Computed values

DFT (PBEsol) predicts that CaO2(001) surface in Immm, No. 71 (9.1 Å slab) has a surface energy γ of 0.75 J/m2.
hybrid DFT (HSE06) gives Au3Al3SeS5 in Cm, No. 8 a volume of 20.0 A^3/atom.
DFT (PBEsol) gives a neutral vacant silver site (site 2 of 2) in CsRbAg2ZrTe4 in P2, No. 3 (36-atom supercell, referenced to the pure elements) a defect formation enthalpy ΔHf of 1.29 eV.
In experiments on TiCu4 (Pnma), the formation enthalpy is -27.65 kJ/mol, or -0.05731 eV/atom (calorimetry). hybrid DFT (HSE06) predicts that β-TiCu4 (remark: doubtful: it includes the strain energy of another functional's geometry) has a formation energy per atom of -0.04 eV atom⁻¹.